Crystal  Symmetry  System  Functional  V/N [A^3/atom]  experiment
Li2HfF6  P312  -  MS-B86bl  12.5  Li2HfF6 (P-31m): volume = 11.06 Å³/atom (293 K, diffraction)
In2Ga3P4Sb  Cm  -  PBEsol  23.6  -
C7H12Cl6N6O6  C2  at 1 GPa  rVV10  11.2  C7H12Cl6N6O6 (C2) at ambient pressure: volume = 12.30 Å³/atom (295 K, diffraction)
Sc6HfZrO2  Cm  -  MS0  19.2  -
WNbZr2N4  C2/m  -  r2SCAN  11.2  -
Co4TaGe5  P4/mmm  -  PBEsol  12.8  -
Ni7Ge  P-6m2  -  SevenNet-l3i5 (machine-learned potential)  11.1  -
Hf2In2C  R-3m  -  rMS-RPBEl  19.4  -